{"compound": "AlB2-type ZrB2", "experiment": "volume = 10.18 Å³/atom (diffraction)", "method": "SevenNet-0 (machine-learned potential)", "average volume per atom [Å^3/atom]": 10.4}
{"compound": "intermetallic TaIrNi4", "space_group": "F-43m, no. 216", "method": "r2SCAN", "average volume per atom [Å^3/atom]": 11.9}
{"compound": "lanthanum silver molybdenum oxide (LaAgMo2O8)", "space_group": "I-4, no. 82", "method": "PBEsol", "average volume per atom [Å^3/atom]": 13.6}
{"compound": "Ta4GaTeSe3S4", "space_group": "R3m, no. 160", "method": "r2SCAN+SOC", "average volume per atom [Å^3/atom]": 22.1}
{"compound": "scandium tantalum niobium oxide (Sc2TaNbO8)", "space_group": "P2, no. 3", "method": "PBEsol", "average volume per atom [Å^3/atom]": 11.6}
{"compound": "strontium scandium zirconium oxide (Sr2ScZrO6)", "space_group": "P21/c, no. 14", "method": "r2SCAN", "average volume per atom [Å^3/atom]": 13.8}
{"compound": "CoPSe", "space_group": "P21/c, no. 14", "method": "r2SCAN+rVV10", "average volume per atom [Å^3/atom]": 14.7}
{"compound": "Sb2AsTe2", "space_group": "C2/m, no. 12", "method": "r2SCAN+D3(BJ)", "average volume per atom [Å^3/atom]": 30.4}
{"compound": "Ga2TiO5", "space_group": "Cmcm", "method": "PBEsol", "average volume per atom [Å^3/atom]": 11.1}
{"compound": "intermetallic Mg5Ni", "space_group": "P4/mmm, no. 123", "method": "EAM (force field)", "remark": "doubtful: it relaxed to a cell whose proportions differ from the given one's by over 8%", "average volume per atom [Å^3/atom]": 20.8}
{"compound": "barium copper oxide (Ba2Cu3O5)", "space_group": "Cmmm, no. 65", "method": "PBEsol", "average volume per atom [Å^3/atom]": 14.6}
{"compound": "NaAgAl2Se4", "space_group": "I-4", "method": "PBEsol", "average volume per atom [Å^3/atom]": 25.1}